Calculated properties

Formula & Symmetry & System & experiment & Functional & Remark & Top optical phonon [cm-1] \\
\hline
orthorhombic NiCuAl & Amm2 & - & - & r²SCAN & without LO-TO splitting & 379 \\
spinel MgV2O4 & Fd-3m & +1.6% uniaxial strain along [001] & - & r²SCAN & not the ground state; without LO-TO splitting & 681 \\
CdPbF6 & R-3 & +3% biaxial strain in the (0001) plane, other dimensions held & - & PBEsol & without LO-TO splitting & 522 \\
monoclinic Li$_{2}$TlInI$_{4}$ & P2/m & - & - & r²SCAN & without LO-TO splitting & 198 \\
B1 ZrN & - & - & - & HSE06 & without LO-TO splitting & 506 \\
1T-HfS$_{2}$ & P-3m1 & pressurized to 1 GPa & HfS2 (P-3m1) at ambient pressure: highest zone-centre phonon = 338 cm⁻¹ (Raman at room temperature) & r2SCAN+D3(BJ) & without LO-TO splitting & 345 \\
tetragonal Hg$_{3}$SnSeTe$_{3}$ & P4/mmm & in the unit cell of Pb$_{3}$SnSeTe$_{3}$ & - & r²SCAN & without LO-TO splitting & 114 \\
Sr2CaGaN3 & P4/mmm & +5.4% shear strain between [110] and [001] & - & rev-vdW-DF2 & without LO-TO splitting & 780 \\
tetragonal MoAu$_{2}$Ag & P4/mmm & - & - & MACE-MPA-0 (machine-learned potential) & without LO-TO splitting & 171 \\
MgGeN2 & R-3m & +1.5% biaxial strain in the (10-10) plane & - & r²SCAN & without LO-TO splitting & 681 \\
tetragonal LaCoGe$_{3}$ & I4mm & - & - & PET-OMAD-S (machine-learned potential) & without LO-TO splitting & 283 \\
YRu2Ga2C & P4/mmm & - & - & PBEsol & without LO-TO splitting & 526 \\
orthorhombic Nb$_{2}$MoSi$_{6}$ & C222 & - & - & PBEsol & without LO-TO splitting & 418 \\
wurtzite ZnO & P63mc & -1.2% biaxial strain in the (10-10) plane & ZnO (P63mc): highest zone-centre phonon = 552 cm⁻¹ (the silent B1 mode, at 10 K, by inelastic neutron scattering, on a single crystal) & MACE-MPA-0 (machine-learned potential) & without LO-TO splitting & 510 \\
orthorhombic H$_{5}$NBr$_{2}$ & Imm2 & - & - & HSE06+D3 & without LO-TO splitting & 3329 \\
orthorhombic V$_{3}$C & Cmcm & - & - & PBEsol & without LO-TO splitting & 619 \\